Simulation summary

| formula | symmetry | case | functional | remark | result | measured |
|---|---|---|---|---|---|---|
| D03 Fe₃Ga | - | - | r²SCAN+SOC | - | density of states within about 0.4 eV of the Fermi level 0.748 states/eV per atom; largest spin moment on one atom 2.521 μB; largest orbital moment on one atom, in size 0.071 μB | ordered moment 2.5 μB (for Fe) |
| intermetallic Hf₄MnFe₃ | #123 | - | BEEF-vdW | doubtful: the average over energy may be far from the value at the Fermi level itself, and can even change the other way | density of states within about 0.4 eV of the Fermi level 0.616 states/eV per atom | - |
| intermetallic Cr₆CoRh | #115 | (2+2) SL | r²SCAN | doubtful | density of states within about 0.4 eV of the Fermi level 0.899 states/eV per atom; spin polarisation near the Fermi level 13.52 %; largest spin moment on one atom 2.268 μB | - |
| intermetallic V₆GaNi | #115 | (2+2) SL | GGA-PBEsol | - | density of states within about 0.4 eV of the Fermi level 1.262 states/eV per atom | - |